Computed values

YScO3 (P21/m) was studied in HSE06, where its calculated bandgap energy equals 5.76 eV. When YScO3 (amorphous) is measured, the band gap is 6.0 eV (film).
The (11-20) surface of PbSnSe2 (R-3m) (17.3 Å film) was studied in HSE06, where its calculated bandgap energy equals 0.98 eV.
Within PBE, a slab model of the (100) surface of TaAl3 (about 8 Å thick, with nickel in place of the outermost aluminum) is found to have a calculated bandgap energy of 0.00 eV.
The (001) facet of FeS (Pnma) (film 11.1 angstroms in thickness) was studied in PBE (remark: doubtful), where its calculated bandgap energy equals 0.00 eV. Measurements on bulk FeS (phase not stated) find a band gap of 0.1 eV.
Within PBE, the (010) facet of ordered Cs0.5Rb0.5 (P2_1/m) (film 16.8 angstroms in thickness) is found to have a calculated bandgap energy of 0.00 eV.
Within PBEsol, the (110) facet of ordered Mg0.5Hg0.5S (P4/mmm) (film 13.6 angstroms in thickness) is found to have a calculated bandgap energy of 0.00 eV.
Within PBE, the (001) facet of NiSi (Pmmn) (film 14.0 angstroms in thickness) is found to have a calculated bandgap energy of 0.00 eV. In experiments on bulk NiSi (Pnma), the band gap is 0 eV (metallic, no gap).
Within RPBE, the (0001) facet of hexagonal GeO2 (film 5.7 angstroms in thickness) is found to have a calculated bandgap energy of 2.27 eV. When bulk GeO2 (hexagonal, quartz type, P3121) is measured, the band gap is 6.6 eV.
Within PBEsol, the (10-11) facet of corundum-type In2S3 (film 8.2 angstroms in thickness) is found to have a calculated bandgap energy of 1.36 eV. As measured, bulk In2S3 (I41/amd) has a band gap of 2.12 eV (powder, optical characterisation).
Ga5AlP5As (P1) was studied in PBEsol, where its calculated bandgap energy equals 0.50 eV.
Within PBEsol, otavite (CdCO3) (R-3c) is found to have a calculated bandgap energy of 2.76 eV.
Within PW91, a slab model of the (001) surface of SrTe (about 13 Å thick, with tin in place of the outermost strontium) is found to have a calculated bandgap energy of 0.64 eV.
Within MS2, the (11-20) facet of ordered Mg2Si0.5Ge0.5 (R-3m) (film 9.0 angstroms in thickness) is found to have a calculated bandgap energy of 0.77 eV.
Within HSE06, ordered In0.8Al0.2P0.6As0.4 (R3m) is found to have a calculated bandgap energy of 1.02 eV.
Within LDA, the (11-20) facet of ordered In0.5Ga0.5P0.25As0.75 (R3m) (film 8.2 angstroms in thickness) is found to have a calculated bandgap energy of 1.04 eV.
Within HSE06, a free-standing 2D crystal of ordered W0.5Mo0.5STe (Cm) (1L) is found to have a calculated bandgap energy of 1.74 eV.